Calculated properties

## chalcopyrite silver aluminium selenide, -1% [100] uniaxial strain
PET-OMAD-S (machine-learned potential) results
volume: 24.0 Å³/atom
expt.: unstrained AgAlSe2 (I-42d): volume 23.83 Å³/atom (diffraction)

## AlIn2GaPSb3 [Pm]
r2SCAN results
volume: 29.8 Å³/atom

## BaPdRhGe2 [I-4m2]
vdW-DF3-opt1 results
volume: 21.3 Å³/atom

## orthorhombic AsPO4 [Cmcm, #63]
SevenNet-l3i5 (machine-learned potential) results
volume: 14.1 Å³/atom
expt.: AsPO4 (Pnma): volume 12.71 Å³/atom (diffraction)

## triclinic Ba2IrBiO6 [P-1, #2]
r2SCAN results
remark: doubtful
volume: 15.3 Å³/atom

## orthorhombic CaAg3Zn2 [Cmmm, #65]
r2SCAN results
volume: 19.1 Å³/atom

## triclinic CuAgGeS2Te [P1, #1]
MACE-MPA-0 (machine-learned potential) results
volume: 23.6 Å³/atom

## Li2MgCdBiSb [Pmm2]
SG4 results
volume: 24.9 Å³/atom

## SrTaIr2Al [I-4m2]
PBEsol+SOC results
volume: 19.7 Å³/atom

## eta-AuSn4 [Ccce, #68], -1.6% [001] uniaxial strain
PBEsol results
volume: 24.8 Å³/atom
expt.: unstrained AuSn4 (Aea2): volume 24.84 Å³/atom (diffraction)

## tetragonal Ag2InGaTe4 [I-4, #82]
r2SCAN results
volume: 32.4 Å³/atom

## hexagonal ordered ScSb0.5P0.5 [P63/mmc, #194]
LDA results
volume: 20.6 Å³/atom

## monoclinic MgCu2SiTe3Se [Cm, #8]
r2SCAN results
volume: 26.2 Å³/atom

## cubic Ba2FeInO6 [Fm-3m, #225]
HSE06 results
remark: not the ground state
volume: 13.1 Å³/atom

## rhombohedral Ga2Al2BAs5 [R3m, #160], (10-10) in-plane biaxial strain of +1.5%
HSE06 results
volume: 21.5 Å³/atom

## Nb2Pd [C2/m]
N12 results
volume: 16.5 Å³/atom

## Rh2PtIn [P4/mmm]
HSE06 results
volume: 15.3 Å³/atom

## monoclinic PdTeO4 [C2/c, #15]
PBEsol results
volume: 16.1 Å³/atom

## tetragonal MgZnGe2P4 [I-4, #82]
r2SCAN results
volume: 21.0 Å³/atom

## rhombohedral Nb2Os3Sn2 [R3m, #160]
HSE06 results
volume: 17.6 Å³/atom

## tetragonal NiRh4Al5 [P4/m, #83]
MACE-MPA-0 (machine-learned potential) results
volume: 13.3 Å³/atom

## Mo2CuAl9 [P312]
HSE06 results
volume: 14.9 Å³/atom

## tetragonal MgCu2B2 [I4/mmm, #139]
TM results
volume: 10.4 Å³/atom

## Zr2B [R3m]
r2SCAN results
volume: 17.1 Å³/atom